Formula	Symmetry	System	Theory	Remark	Result	experimental value
NaCl-type GdBi	-	(111) plane strained biaxially by -1.6%	PBEsol	-	a-axis lattice constant 6.263 Å; D_calc 9.909 g/cm^3; average nearest-neighbor distance 3.132 Å; shortest Bi nearest-neighbour distance 3.132 Å; maximum first-shell Bi–neighbour separation r_max 3.132 Å; strain perpendicular to the (111) plane 1.704 %	unstrained GdBi (NaCl type, Fm-3m): a = 6.311 Å
VNbO4	Cmmm, #65	(100) plane strained biaxially by +1%	PBE	-	net spin moment 0.32 Bohr magnetons per atom	-
ordered Ge0.125Si0.875	Pm, #6	uniaxial strain ε = -1.2% along [001]	B3PW91	-	computed electronic band gap 1.36 eV	-
NiBr2	R-3m, #166	-	vdW-DF-C09	-	directionally averaged hole effective mass (harmonic mean) 0.909 m₀; largest atomic spin magnetic moment 1.359 μB	ordered moment 2 μB (for Ni)
GaAl2BN4	Pm	-	PET-MAD-S 1.6 (machine-learned potential)	-	cell volume per atom 9.4 A^3/atom	-
Fe3Pt2Pd3Ag4	P2/m, #10	-	PBEsol	not the ground state	D_calc 12.27 g/cm^3; average nearest-neighbor distance 2.678 Å; a-axis lattice constant 5.576 Å; length of lattice vector b 3.803 Å; c 8.652 Å; angle between the a and c axes of the conventional cell 105.2 °	-
AlIn2GaN4	Cm	-	PBE	-	minimum optical phonon frequency ω_min at the Γ point (imaginary modes negative) 92.16 cm^-1	-
MgCo2O3	P3m1	-	rigid-ion Morse (force field)	-	shear modulus (VRH average) 32.24 GPa; VRH Young's modulus 88.60 GPa; C11 170.4 GPa; C12 109.9 GPa; C13 97.25 GPa; C33 127.7 GPa	-
CaNi2Si2	I4/mmm	-	SevenNet-l3i5 (machine-learned potential)	-	cell volume per atom 15.4 A^3/atom	-
ordered Sn0.5Ge0.5Se	-	atomically thin sheet, isotropic in-plane strain of +1.2%	PBE	-	average nearest-neighbor distance 2.624 Å; height difference Δz between the highest and lowest atoms 2.679 Å; shortest Ge nearest-neighbour distance 2.544 Å; maximum first-shell Ge–neighbour separation r_max 2.695 Å	-
HfTi2VS8	P2/m, #10	-	SevenNet-0 (machine-learned potential)	-	cell volume per atom 19.5 A^3/atom	-
WMo2S6	Cm, #8	uniaxial strain ε = -0.75% along [010]	MACE-MPA-0+D3(BJ) (machine-learned potential)	-	elastic strain energy 0.876 meV/atom; uniaxial stress (tension positive) -2.135 GPa	-
Li2CoMn3O8	R3m, #160	(0001) plane strained biaxially by +1%	BLYP+U	-	net spin moment 0.43 Bohr magnetons per atom	-
ordered NiSe0.5Te0.5	-	atomically thin sheet	PBEsol	doubtful	ΔE_f -0.17 eV per atom	-
L12 La3In	-	-	PBE+D3(BJ)	-	ν (Hill average) 0.284; isotropic aggregate V_P 3.133 km s⁻¹; transverse elastic wave velocity in the polycrystal 1.722 km s⁻¹; elastic Debye temperature θ_D 181.9 K	-
NiAl2	P-3m1	-2.4% uniaxial strain along [0001], other dimensions held	PBEsol	-	electronic density of states near the Fermi level (within about 0.2 eV) 0.401 states/eV per atom; elastic strain energy 7.875 meV/atom; uniaxial stress (tension positive) -7.827 GPa	-
CaLa2Se4	I-42d, #122	-	HSE06	-	computed electronic band gap 2.66 eV	-
AlB4N3P2	Cm, #8	-	r2SCAN+D3(BJ)	-	electron band mass 0.52 m₀	-
ScLuO3	P3m1, #156	(0001) plane strained biaxially by +1.6%	HSE06	-	computed lowest direct band-gap energy E_dir 5.781 eV	-
Heusler LiAg2Sn	-	-	SCAN	-	ΔE_f -0.24 eV per atom	-
LiScSTe	Pmm2, #25	-	PBEsol	-	ΔE_f -1.33 eV per atom	-
LiAlS2	P3m1, #156	(0001) plane strained biaxially by -3%	PBEsol	-	elastic strain energy 13.16 meV/atom; average in-plane stress (tensile positive) -3.606 GPa	-
Pt2NiPdGe2Si2	Pm, #6	shear strain of +2.25% between the [100] and [001] directions	PBEsol	-	computed electronic band gap 0.00 eV	-
ordered ZnSi0.5Ge0.5N2	Pc, #7	(001) plane strained biaxially by -2%	PBEsol	-	cell volume per atom 10.5 A^3/atom	-